At the r2SCAN+rVV10 level, rock-salt barium selenide in Fm-3m shows a calculated least direct gap of 2.51 eV. As measured, it has a smallest direct gap of 3.66 eV (NaCl structure, 2 K, at X). According to HSE, elpasolite InNaRb2F6 has a calculated least direct gap of 7.80 eV. At the HSE level, RbGeCl3 in P21/m shows a calculated least direct gap of 4.63 eV. Experiment gives RbGeCl3 (P21/m) an optical gap of 3.9 eV (powder, UV-visible absorption edge). According to HSE, ordered Cs0.25Rb0.25Na0.5O in P-3m1 has a calculated least direct gap of 3.23 eV. According to HSE, MgSr2P2 in Ibam has a calculated least direct gap of 1.97 eV. According to HSE, NbTiLuO6 in Cm has a calculated least direct gap of 5.14 eV and a density of 6.02 g/cm³. At the r²SCAN level, CaVO4H in Cm shows a calculated least direct gap of 1.82 eV. At the HSE level, HgNaPO4 in Cmcm shows a calculated least direct gap of 3.64 eV. At the HSE level, perovskite CsCaH3 in Pm-3m shows a calculated least direct gap of 4.29 eV. According to HSE, MoNbCsO6 in Ima2 has a calculated least direct gap of 4.27 eV, a density of 4.83 g/cm³ and an energy above competing phases of 3 meV/atom. At the HSE level, Si3H6S in P1 shows a calculated least direct gap of 3.23 eV. According to HSE, NbSeBr in P63mc has a calculated least direct gap of 1.85 eV.